DFT results

wolframite-type InVO4 (P2/c); DFT (PBE); computed E_g (direct): 1.605 eV
hexagonal TiB2, (11-20)-oriented surface, 9.1 Å film; DFT-LDA (remark: doubtful: it includes the strain energy of another functional's geometry); surface energy per unit area: 4.78 J/m2
HfWTe8 (P422, no. 89), (100)-oriented surface, 19.8 Å film; DFT (PBE); density of states within about 0.2 eV of the Fermi energy: 0.542 states/eV per atom
Al6PAs3Sb2 (Pmm2, no. 25); WC; computed largest gap near E_F: 0.743 eV; computed HOMO-LUMO gap: 0.743 eV
Pt3Al4 (C2/m, no. 12); DFT (PBE); density of states within about 0.4 eV of the Fermi energy: 0.365 states/eV per atom
CdMgAlGa3O8 (R3m, no. 160); DFT-LDA; m_e*: 0.28 mₑ
Ni2MnIn (Fm-3m, no. 225); DFT (PBE); magnetic moment per atom: 1.06 μ_B/atom [experimental value: saturation moment per atom 1.028 μB (5 K, SQUID magnetometry)]
MgSnAs2, (11-20) film, about 9 Å thick (on the ordered crystal's own axes), with Bi for the outermost As; HSE06 hybrid DFT; computed band gap: 0.80 eV
Mg3Pb3S5Se (P3m1, no. 156), gallium replacing lead (site 3 of 3), 1 in 12; DFT (PBEsol) (remark: doubtful); substitution energy: 0.71 eV
YSc5N6 (P2/m), neutral Sc vacancy (site 1 of 3), 24-atom cell; PW91 (remark: doubtful: the moment doesn't fit the electron count, so bands are partly filled on this k-mesh); computed largest gap near E_F: 0.543 eV; computed HOMO-LUMO gap: 0.000 eV
LaYO3 (P3m1, no. 156), neutral vacancy on the oxygen sublattice (site 8 of 9), 45-atom cell; DFT (PBEsol); computed largest gap near E_F: 2.944 eV; computed HOMO-LUMO gap: 0.489 eV
C54 TiSi2 (Fddd), (001) surface, 6.4 Å film; DFT (PBE); electron work function: 3.76 eV [experimental value: TiSi2 (Fddd): work function 4 eV (approximate mid-value of reported values)]
L12 TiPt3 (Pm-3m), (111) surface, 13.5 Å film; DFT (PBE) (remark: doubtful: it includes the strain energy of another functional's geometry); surface energy per unit area: 1.57 J/m2
Mo3IrCuAl3 (P3m1, no. 156), neutral iridium antisite on the copper site, 32-atom cell; DFT-LDA; density of states within about 0.4 eV of the Fermi energy: 0.582 states/eV per atom
SnGeSe4 (P-3m1), Bi substituting for Sn, 1 in 4; vdW-DF (remark: doubtful: it includes the strain energy of another functional's geometry); substitution energy: 0.97 eV
TiSn3S4TeSe3 (R3m); DFT (PBEsol); enthalpy of formation: -0.53 eV atom⁻¹
open-framework Si (Si24) (Cmcm, no. 63), neutral silicon interstitial, 36-atom cell; optB86b-vdW (remark: doubtful); total spin magnetic moment of the cell: 0.177 Bohr magnetons; largest atomic spin magnetic moment: 0.024 Bohr magnetons
MnPtSb (F-43m, no. 216); DFT (PBEsol); density of states within about 0.4 eV of the Fermi energy: 0.292 states/eV per atom; DOS spin polarization near E_F: 74.71 %; largest atomic spin magnetic moment: 3.796 Bohr magnetons [experimental value: ordered moment 4.02 μB (half-Heusler, for Mn, spin moment only, XMCD sum rules)]
ZrSnS4 (Imma, no. 74), (110)-oriented surface, 5.1 Å film; DFT-LDA; ionization potential: 6.16 eV
TiNbRu4Al2 (P4/mmm, no. 123), neutral titanium antisite on the aluminum site (site 2 of 2), 32-atom cell, from the pure elements; MACE-MPA-0 (machine-learned potential); formation energy E_f: 0.03 eV
WSnSe4 (P-6m2, no. 187), bismuth replacing tin, 1 in 4; PBE+D3(BJ); substitution energy: 0.52 eV
Mo2C (P-3m1, no. 164), (11-20)-oriented surface, 7.7 Å film; DFT (PBE); surface energy per unit area: 3.01 J/m2
TiVSi4 (P21/m), (010) surface, 5.3 Å film; DFT (PBEsol); electron work function: 4.63 eV
HfZrN2 (P-6m2, no. 187), neutral hydrogen interstitial, 36-atom cell; DFT (PBE); density of states within about 0.4 eV of the Fermi energy: 0.229 states/eV per atom
Sn2SSe (Pmn2_1, no. 31), (100)-oriented surface, 8.2 Å film; DFT (PBE); ionization potential: 5.06 eV
Bi2Sb4Te9, neutral antimony antisite on the tellurium site (site 3 of 9) in a sheet, 30-atom cell; r2SCAN meta-GGA (remark: doubtful); total spin magnetic moment of the cell: 0.929 Bohr magnetons; largest atomic spin magnetic moment: 0.115 Bohr magnetons
sphalerite-type CdTe; PET-OMat-S (machine-learned potential); enthalpy of formation: -0.46 eV atom⁻¹ [experimental value: formation enthalpy -100 kJ/mol (metal solution calorimetry)]
LaYAl2O6 (R32), Ba substituting for Y, 1 in 4; DFT (PBE) (remark: doubtful); substitution energy: 4.32 eV
Cs2FI (P4/mbm, no. 127), (100)-oriented surface, 4.4 Å film; DFT (PBEsol); surface energy per unit area: 0.13 J/m2
Sn2GeS2Se4, arsenic replacing selenium (site 1 of 4) in a sheet, 12.5% As; HSE06 hybrid DFT (remark: doubtful: the k-mesh, or the interpolation on it, may be too coarse); computed largest gap near E_F: 0.435 eV
Ti2NbN3 (I4/mmm, no. 139); DFT-LDA; density of states within about 0.2 eV of the Fermi energy: 0.418 states/eV per atom
In2Sb2S3Te3 (Cm, no. 8), atomically thin sheet, 1 layer; PBE+D3(BJ) (remark: doubtful); ionization potential: 5.15 eV